Simulation summary

- tetragonal Hf₂N₅TiZr₂ [I4mm], +3.6% shear strain between [001] and [110]: PBE mean density of states in a window of roughly ±0.2 eV centred on EF 0.345 states/eV per atom
- orthorhombic nickel germanide, +1.6% uniaxial strain along [100]: PBEsol maximum distance from Ge to its first-shell neighbors 2.486 Å, mean strain normal to the load axis -0.584 %
- hexagonal C₂SiZr [P6₃mc]: HSE06@PBE calculated band gap Eg 1.60 eV
- MgCd4Se5 [I-4m2], -1% uniaxial strain along [110]: PBEsol cell volume per atom 27.8 Å³/atom
- Cu2ZnSnSe4 [I-42m]: PBEsol cell volume per atom 22.7 Å³/atom; vs observed: volume = 22.93 Å³/atom (diffraction)
- cubic HfMg₂ [Fd3̄m]: PBEsol density ρ 5.990 g/cm^3, ⟨dNN⟩ 2.975 Å, unit-cell edge length a 7.956 Å, mean distance d_avg of the 16 nearest atoms from the Hf site 3.335 Å
- monoclinic Al₄As₃P [Cm], on the lattice of Ga4PAs3: SevenNet-l3i5 (machine-learned potential) (remark: without LO-TO splitting) top zone-centre optical mode 386 cm⁻¹
- hexagonal Ba₂LiNaP₂ [P6̄2m]: PBE effective mass of electrons 0.31 m_0
- Ta4NbC5 [R-3m], -0.5% biaxial strain in the (0001) plane: PET-MAD-S 1.6 (machine-learned potential) energy relative to the unstrained structure 0.607 meV per atom, average in-plane stress (tensile positive) -1.749 GPa
- hexagonal Al₃C₄Zr₂ [P6₃/mmc], +1.5% shear strain between [0001] and [11-20]: r²SCAN mean density of states in a window of roughly ±0.4 eV centred on EF 0.105 states/eV per atom, energy relative to the unstrained structure 1.476 meV per atom, shear stress component 2.640 GPa
- tetragonal aluminum vanadate (AlVO₄) [P4̄2₁m], at 8 GPa: PBE0 calculated minimum direct energy gap 2.974 eV
- AgCrP₂Se₆, 2D form: LDA maximum site-projected spin moment 3.188 μ_B